Simulation summary

formula, symmetry, case, lab value, theory, remark, result
trigonal Sr2ZnO3, P-3m1, -, -, AM05, doubtful: it includes the strain energy of another functional's geometry, E_f -2.11 eV/atom
trigonal SbSe2, P-3m1, -, -, rev-vdW-DF2, -, computed E_g 0.00 eV
tetragonal phosphorus, P42/mnm, -, -, r2SCAN+rVV10, -, energy difference ΔE with respect to the Pa-3 phase -341.8 meV per atom
monoclinic Ta2Mn4FeIr, Pm, -, -, MACE-MPA-0 (machine-learned potential), not the ground state, minimum optical phonon frequency ω_min at the Γ point (imaginary modes negative) 78.74 cm^-1
orthorhombic Mn3Pt4Ni4, Immm, "(001)-plane biaxial strain: -2.25%, cell clamped out of plane", -, r²SCAN, not the ground state, DOS near E_F (about ±0.4 eV) 0.833 states/eV per atom; spin polarization ratio near the Fermi energy -10.81 %; largest local spin magnetic moment μ_spin 3.665 μ_B
Ta3Ni4, I4/mmm, -, -, OFR2, -, DOS near E_F (about ±0.2 eV) 0.501 states/eV per atom
rhombohedral NiCo2CuAl4, R-3m, -, -, PBEsol, -, volume per atom 11.8 Å³/atom
tetragonal Nb5CrMn4, P4/mmm, (001) in-plane biaxial strain of -4.5%, -, HSE06, -, DOS near E_F (about ±0.2 eV) 0.267 states/eV per atom
monoclinic InAl2As3, Cc, -, -, PBEsol, -, volume per atom 24.5 Å³/atom
Y2CoWO6, R-3, -, -, r2SCAN-L, doubtful: it includes the strain energy of another functional's geometry, E_f -2.59 eV/atom
cubic LaLi5, F-43m, -, -, r²SCAN, -, bulk modulus 17 GPa
hexagonal vanadium ditelluride, P63mc, pressure: 1 GPa, -, rev-vdW-DF2, doubtful, largest local spin magnetic moment μ_spin 0.733 μ_B; E_MAE (easy axis > 0) -0.148 meV per atom; E_MCA/V (easy axis positive) -0.971 MJ/m³
orthorhombic Sr2Ga2Bi, Cmmm, -, -, r²SCAN, -, computed E_g 0.00 eV
tetragonal Pb2RuTaO6, P4/mmm, pressure: 10 GPa, -, PBEsol, -, net magnetic moment μ 0.08 μ_B/atom
monoclinic C13H10N4S5, C2, pressure: 1 GPa, -, r2SCAN+D3(BJ), -, minimum optical phonon frequency ω_min at the Γ point (imaginary modes negative) -27.84 cm^-1
trigonal Ba3Mg2Cu2As4, P-3m1, under uniaxial strain of +2% in the [11-20] direction, -, r²SCAN, -, "E(ε) − E(0) 2.769 meV per atom; uniaxial stress (+ tensile, − compressive) 1.750 GPa"
Ni3Li, Pmm2, -, -, PBEsol, -, computed E_g 0.00 eV
Co2N, Pbcn, -, Co2N (Pnnm): volume = 9.52 Å³/atom (diffraction), SevenNet-0 (machine-learned potential), -, volume per atom 9.2 Å³/atom
hexagonal HfZrAsP, P-6m2, -, -, PET-MAD-S 1.6 (machine-learned potential), -, polycrystalline shear modulus in the Voigt-Reuss-Hill approximation 78.17 GPa; isotropic Young's modulus in the Voigt–Reuss–Hill (VRH) scheme 194.7 GPa; stiffness matrix element C11 201.3 GPa; stiffness matrix element C12 76.13 GPa; stiffness matrix element C13 96.96 GPa; stiffness matrix element C33 206.1 GPa
triclinic C14H12N2S4, P-1, -, -, LDA, doubtful: it includes the strain energy of another functional's geometry, E_f -0.04 eV/atom
tetragonal Mn2CoInN, P4/mmm, (001) in-plane biaxial strain of +2%, -, HSE06, -, net magnetic moment μ 1.52 μ_B/atom
trigonal NiTe2O6F2, P-3, in the unit cell of PtTe2O6F2, -, HSE06, -, largest local spin magnetic moment μ_spin 1.725 μ_B
α-quartz silica, P3221, strained +1.2% in shear between [11-20] and [0001], "unstrained SiO2 (quartz, P3121): refractive index = 1.542 (single crystal, at 589.3 nm)", HSE06, -, absorption edge at α = 10 μm⁻¹ 9.630 eV; reflectivity R(λ = 589 nm) 3.709 %; n at 589 nm 1.477; k at 589 nm 0.000; n at 193 nm 1.562; k at 193 nm 0.000
AgCu3Al3, I4mm, on the lattice of AgCu3In3, -, PBEsol, -, DOS near E_F (about ±0.2 eV) 0.377 states/eV per atom
hexagonal CsGdTe2, P63/mmc, -, -, HSE06, -, directionally averaged hole effective mass (harmonic mean) 0.394 mₑ; largest local spin magnetic moment μ_spin 6.885 μ_B
trigonal In7GaSe4S4, P3m1, (0001) in-plane biaxial strain of -1.5%, -, r2SCAN+D3(BJ), -, average electron effective mass 0.19 mₑ
monoclinic hexaindium heptasulfide, P21/m, (010) in-plane biaxial strain of -1.5%, "unstrained In6S7 (P21/m): band gap = 0.64 eV (single crystal, electrical conductivity and Hall coefficient against temperature)", HSE06, -, computed smallest valence-to-conduction band gap at the same k-point 0.673 eV
Cd2PtSn, Cmc21, +0.5% uniaxial strain along [001], -, PET-OMat-S (machine-learned potential), -, volume per atom 21.6 Å³/atom
trigonal SiGeO4, P-3m1, -, -, rVV10, -, stiffness matrix element C33 44.35 GPa; stiffness matrix element C44 7.34 GPa; VRH Poisson's ratio 0.264
rhombohedral CaZrN2, R-3m, -, -, r²SCAN, -, E_f -1.77 eV/atom
monoclinic C3H5N5, P21/c, -, -, HSE06+D3(BJ), without LO-TO splitting, highest phonon wavenumber at q = 0 (without LO–TO splitting) 3341 cm^-1
tetragonal HfRh, P4/mmm, -, "HfRh (phase not stated): Debye temperature = 270 K (calorimetric, annealed 3 h at 1600 C)", PET-OMat-S (machine-learned potential), -, stiffness matrix element C44 55.20 GPa; VRH Poisson's ratio 0.386; polycrystalline longitudinal sound velocity 4.218 km/s; polycrystalline shear wave velocity 1.818 km/s; Debye characteristic temperature from elastic data 236.2 K